Computed values

Calculations on magnesium nickel arsenide (MgNiAs) (F$\bar{4}$3m) with DFT-PBEsol yield a phonon-limited resistivity at 300 K of 15 μΩ cm.
Calculations on BaBi$_3$ intermetallic (Pm$\bar{3}$m) with DFT-PBEsol yield a phonon-limited resistivity at 300 K of 43 μΩ cm. In experiments on BaBi3 (P4/mmm), the resistivity is 160 μΩ cm (single crystal, 295 K, four-probe dc).
With DFT (r2SCAN), we obtain for Ti2CN (I41/amd) a phonon-limited resistivity at 300 K of 15 μΩ cm.
Calculations on MgIr4Al3 (Im-3m) with DFT (r2SCAN) yield a phonon-limited resistivity at 300 K of 2 μΩ cm.
Calculations on CsCl-type LiMg with DFT-PBEsol yield a phonon-limited resistivity at 300 K of 7 μΩ cm.
With DFT-PBEsol, we obtain for titanium antimonide (TiSb$_2$) (I4/mcm) a phonon-limited resistivity at 300 K of 44 μΩ cm.
Calculations on HfSiTe (P4/nmm) with DFT (r2SCAN) yield a phonon-limited resistivity at 300 K of 16 μΩ cm.
With DFT (r2SCAN), we obtain for CaPdCd intermetallic (P$\bar{6}$2m) a phonon-limited resistivity at 300 K of 11 μΩ cm.
Calculations on CuSiP$_2$ (I$\bar{4}$2d) with DFT (r2SCAN) yield a phonon-limited resistivity at 300 K of 42 μΩ cm.
With DFT-PBEsol, we obtain for Heusler ScCu$_2$Al a phonon-limited resistivity at 300 K of 14 μΩ cm.
With DFT (r2SCAN), we obtain for ZrZn$_2$Al intermetallic (P4/mmm) a phonon-limited resistivity at 300 K of 12 μΩ cm.
Calculations on potassium strontium gold antimonide (KSrAu$_2$Sb$_2$) (P$\bar{3}$m1) with DFT-PBEsol yield a phonon-limited resistivity at 300 K of 20 μΩ cm.